compound; symmetry; system; functional; remark; calculated band-gap energy [eV]; experiment
titania (TiO2); Pnma; (001)-oriented surface, 18.0 Å film; LAK; -; 3.20; bulk TiO2 (phase not stated): band gap = 3.04 eV
Fe3Au5; P2/m; -; DFT (PBEsol); -; 0.00; -
tantalum(V) oxide (Ta2O5); Cmmm; (100)-oriented surface, 5.8 Å film; DFT (PBEsol); -; 2.19; bulk Ta2O5 (Amm2): band gap = 4.0 eV (powder, diffuse reflectance)
WMoS3Se; Cm; freestanding sheet, 2 layers; HSE06@PBE; -; 1.65; -
hexagonal La2O3; P-3m1; (0001) surface, 18.5 Å film; DFT (PBE); -; 3.97; bulk La2O3 (P-3m1): band gap = 5.5 eV (optical edge)
CaMgH4; P21/m; -; HSE06+D3(BJ); -; 3.32; -
InAlAsSb(11-20) surface; R3m; 6.5 Å film; DFT (PBEsol); doubtful: the gap is so narrow that the bands may be crossed or inverted; 0.10; -
ZrTiS4; P21/m; -; GLLB-SC; -; 1.22; -
KLaZrTiO6; I-4; -; r2SCAN meta-GGA; -; 3.08; -
wurtzite aluminium nitride(10-10) surface; P63mc; 5.4 Å film; HSE06@PBE; -; 3.75; bulk AlN (wurtzite, P63mc): band gap = 6.09 eV (single crystal, 10 K, spectroscopic ellipsometry and photoluminescence)
Al3GaN2As2; Fmm2; -; WC; -; 0.00; -
CoNiGeSi3(11-20) surface; R3m; 7.7 Å film; DFT (PBE); -; 0.00; -
CuAl2-type Ta2Ni(101) surface; -; 9.4 Å film; DFT-LDA; -; 0.00; bulk Ta2Ni (C16, I4/mcm): band gap = 0 eV (a metal, no gap)
lautite (CuAsS); Pnma; (100) surface, 5.6 Å film; r²SCAN+SOC; -; 0.49; -
HfTiZrSe4Te2; Cm; -; r²SCAN+D3(BJ); -; 0.00; -
NaBiS2; Fdd2; (010) surface, 8.7 Å film; HSE06@PBE; -; 1.32; NaBiS2 (alloy, Fm-3m): band gap = 1.4 eV (nanostructure, optical absorption)
Pb8Se5S3; -; freestanding sheet; HSE06@PBE; -; 1.96; -
rock salt cadmium(II) oxide(110) surface; -; 11.7 Å film; HSE06 hybrid DFT; -; 0.40; bulk CdO (Fm-3m): band gap = 0.84 eV (100 K, thermoreflectance)
Al2PAs(11-20) surface; P3m1; 9.9 Å film; DFT-LDA; -; 1.64; -
monoclinic ZrO2; P21/c; (001) surface, 10.6 Å film; r2SCAN meta-GGA; doubtful: the cells may differ in a second way, such as a distortion that only some of them made, so their differences needn't come from the stated change; 4.37; bulk ZrO2 (P21/c): band gap = 5.5 eV
phenacite-type germanium(IV) nitride(0001) surface; -; 4.7 Å film; HSE06+D3(BJ); -; 1.31; -
TiAu4; I4/m; -; WC; -; 0.00; -
GaAlN2; R3m; -; HSE06@PBE; -; 4.03; -
MgZn4S4O; Imm2; -; r2SCAN meta-GGA; -; 2.17; -
Cr2I5Br; -; freestanding sheet; vdW-DF2; -; 1.35; -
3C-carborundum(110) surface; -; 4.7 Å film, hydrogen-capped; HSE06@PBE; -; 3.73; bulk SiC (3C, F-43m): band gap = 2.4 eV (300 K)
hafnium zirconate (HfZrO4); Pc; (010)-oriented surface, 10.5 Å film; HSE06@PBE; -; 5.87; -
rutile stannic oxide(100) surface; -; 14.5 Å film; HSE06@PBE; -; 2.71; bulk SnO2 (P42/mnm): band gap = 3.54 eV
Re3Se4Cl; P-1; -; optB88-vdW; -; 1.03; optical gap = 1.48 eV (indirect, exfoliated multilayer flakes)
MgZnO2(010) surface; Pmc21; 17.0 Å film; HSE06@PBE; -; 3.67; Mg0.5Zn0.5O (alloy): band gap = 4.5 eV (film)
dimagnesium silicate (Mg2SiO4); Fd-3m; -; DFT (PBE); -; 5.04; Mg2SiO4 (forsterite, Pnma): optical gap = 7.5 eV (single crystal, onset of absorption, possibly excitonic, band gap may be higher, optical transmission)
In2Al8P5Sb2As3; Cm; -; HSE06@PBE; -; 1.10; -